Simulation summary

| Compound | Symmetry | Case | experiment | Functional | Remark | Result |
|---|---|---|---|---|---|---|
| GeSiO4 | Cmmm, #65 | +3% (001) biaxial strain | - | GGA-PBEsol | - | longest Si bond length in the first coordination shell 1.871 Å; strain perpendicular to the (001) plane -1.539 % |
| W4Se5Te3 | P3m1, #156 | +0.75% (0001) biaxial strain | - | PET-MAD-S 1.6+D3(BJ) (machine-learned potential) | - | strain energy per atom 1.375 meV/atom; direction-averaged in-plane stress σip (positive for tension) 1.295 GPa |
| MoP2 | C2/m, #12 | - | MoP2 (Cmc21): bulk modulus 238 GPa (equation-of-state fit to compression data) | SevenNet-0 (machine-learned potential) | - | incompressibility 174 GPa |
| MnP-type FeP | - | +1% (010) biaxial strain | unstrained FeP (MnP-type orthorhombic, helimagnetic, Pnma): ordered moment 0.46 μB (for Fe, neutron diffraction) | GGA-PBEsol | - | maximum local spin moment 0.598 μ_B; strain energy per atom 2.893 meV/atom; direction-averaged in-plane stress σip (positive for tension) 4.381 GPa |
| GaLuO3 | R32, #155 | - | - | GGA-PBE | - | ΔEf -2.56 eV per atom |
| Hf2ZrNbO8 | Pmm2, #25 | under uniaxial strain of +1.2% in the [001] direction | - | GGA-PBEsol | - | longest Zr bond length in the first coordination shell 2.067 Å; average transverse strain -0.134 % |
| TaNbCN | Pmm2, #25 | - | - | GGA-PBE | - | volume 11.3 Å³/atom |
| GeSb2Te4 | R-3m, #166 | - | formation enthalpy -79.14 kJ/mol (layered tetradymite-like, 298 K, silver-saturated, extrapolated from 455-505 K, EMF of galvanic cells) | MACE-MPA-0 (machine-learned potential) | doubtful: it includes the strain energy of another functional's geometry | ΔEf -0.02 eV per atom |